Calculated properties

Ag4Hg2Sn2SeS7 (P1) was studied in r²SCAN, where its electron effective mass equals 0.08 m₀. Within HSE12s+SOC, CaPdPtGe2 (I-4m2) is found to have a calculated band gap E<sub>g</sub> of 0.0 eV. SnPd<sub>5</sub> (Cmmm) was studied in HSE, where its density of states within about 0.4 eV of the Fermi energy equals 0.424 states/eV per atom. Within r²SCAN, the (110) surface of MgIrCoAl (F-43m) (4.2 Å film) is found to have a magnetic moment of 0.5 μB/atom. P substituting for S (site 1 of 7) in Hf2Zr2S7Se (P3m1) (1 in 28) was studied in rVV10 (remark: doubtful), where its total spin moment m<sub>s</sub> of the cell equals 0.334 Bohr magnetons and its highest spin magnetic moment among all atomic sites equals 0.085 Bohr magnetons. Within SevenNet-0 (machine-learned potential), CuK<sub>2</sub>O<sub>2</sub>(110) (I4/mmm) (10.9 Å thick film) is found to have a surface energy per unit area of 0.2 J m⁻². Within r2SCAN+rVV10, Mo<sub>2</sub>RuVO<sub>10</sub> (P4) is found to have a density of states within about 0.4 eV of the Fermi energy of 0.185 states/eV per atom, a near-E<sub>F</sub> spin polarization of 48.92 % and a highest spin magnetic moment among all atomic sites of 0.688 Bohr magnetons. Within MGGAC, a neutral Al vacancy in YCuAl (P-62m) (27-atom cell) is found to have a density of states within about 0.4 eV of the Fermi energy of 0.507 states/eV per atom. Within HSE, CoPdAu2Ni3 (Imm2) is found to have a highest spin magnetic moment among all atomic sites of 2.324 Bohr magnetons. A Bi dopant on an As site (Bi<sub>As</sub>) in Rh<sub>2</sub>AsSb (P2<sub>1</sub>/c) (x_Bi = 25%) was studied in GGA-PBEsol, where its density of states within about 0.4 eV of the Fermi energy equals 0.454 states/eV per atom. tin (Cmcm) was studied in r²SCAN, where its volume equals 38 A^3/atom. In experiments on Sn (I41/amd), the volume is 27.05 Å³/atom (diffraction). A free-standing 2D crystal of delta-gallium selenide (2-layer slab) was studied in r2SCAN+D3(BJ), where its electron affinity (EA) equals 3.7 eV. As measured, GaSe (phase not stated) has an electron affinity of 3.35 eV. A neutral Cu interstitial in Ga4AsSb3 (P-4m2) (32-atom cell, from the pure elements) was studied in HSE (remark: doubtful: it includes the strain energy of another functional's geometry), where its ΔE<sub>f</sub> equals 1.7 eV. Within r²SCAN, neutral antisite Ge on the Rh sublattice (Ge<sub>Rh</sub>) in GaRh<sub>2</sub>LaGe (I4mm) (calculated in a cell of 25 atoms) is found to have a density of states within about 0.4 eV of the Fermi energy of 0.534 states/eV per atom. Within r2SCAN+D3(BJ), a Ge dopant on a P site (Ge<sub>P</sub>) in phosphorus pentasulfide (C2/c) (substitution level 1/8) is found to have a length of lattice vector a of 12.08 angstrom, a length of lattice vector b of 6.325 angstrom, a c-axis lattice parameter of 9.408 angstrom, an average bond length at the dopant site (4 nearest neighbors) of 2.231 angstrom and a ΔV<sub>atom</sub>/V<sub>atom</sub> of 0.852 %. InAu<sub>3</sub>Ag<sub>2</sub> (C2) was studied in OFR2, where its density of states within about 0.4 eV of the Fermi energy equals 0.311 states/eV per atom.